DFT results

[r2SCAN meta-GGA] Cs3YO3 in C2/m: mass per unit volume = 4.70 g/cm^3, energy relative to competing phases = 32 meV atom⁻¹, cohesive energy = 4.20 eV/atom
[r2SCAN meta-GGA] WOs2Rh2 in P63/mmc: bulk modulus B = 342 GPa
[DD-r2SCANH with spin-orbit coupling] BaBeF4 (barium tetrafluoroberyllate) in Pnma: smallest vertical gap relative to the band gap Eg, both from DD-r2SCANH = 0.00 eV
[r2SCAN meta-GGA] BaTi3Sb5 in P6/mmm, no spin: formation energy per atom = -0.63 eV/atom
[r2SCAN meta-GGA] CrPu2VO6 in P21/c: volume per atom = 11.5 Å3/atom
[r2SCAN meta-GGA] Gd3MgH4 in P4/mmm: volume per atom = 16.4 Å3/atom
[r2SCAN meta-GGA] SbCN3 in R-3c: magnetization M = 0.00 μ_B/atom
[HSEsol] Cu2HgHfTe4 in P31: calculated Eg^dir = 1.95 eV, calculated fundamental gap including spin–orbit effects = 1.83 eV, mass per unit volume = 7.32 g/cm^3, energy relative to competing phases = 39 meV atom⁻¹
[r2SCAN meta-GGA] Ni4Zn3Si in Im-3m: magnetization M = 0.00 μ_B/atom
[r2SCAN+U] NiCoFe4O8 in R3m: magnetization M = 0.79 μ_B/atom; vs experiment: Co0.5Ni0.5Fe2O4 (cubic spinel, Fd-3m): saturation moment per atom 0.3471 μB (nanostructure, 10 K, vibrating sample magnetometry)
[PBEsol+U+V (U and V by linear response)] RbFeF3 in Cmmm: energy gap at the PBEsol+U+V level = 4.45 eV
[r2SCAN meta-GGA] SrIrSi2As in I4mm: formation energy per atom = -0.72 eV/atom